{"formula": "hcp Cu", "sg": "P63/mmc", "case": "(0001) in-plane biaxial strain of +1%", "measured": "unstrained Cu (Fm-3m): volume 11.81 Å³/atom (diffraction)", "xc": "DFT-LDA", "mean atomic volume [Å³/atom]": 11.1}
{"formula": "Hf2WMoN4", "sg": "C2/m", "case": "under uniaxial strain of +1.2% in the [010] direction", "xc": "PET-OMat-S (machine-learned potential)", "mean atomic volume [Å³/atom]": 11.1}
{"formula": "Ag5CuSn2", "sg": "Pmm2", "case": "-2% biaxial strain in the (010) plane", "xc": "DFT (PBE)", "mean atomic volume [Å³/atom]": 18.4}
{"formula": "Ag2PtF6", "sg": "P-3m1", "xc": "HSE06 hybrid DFT", "calculated E_gap [eV]": 4.01}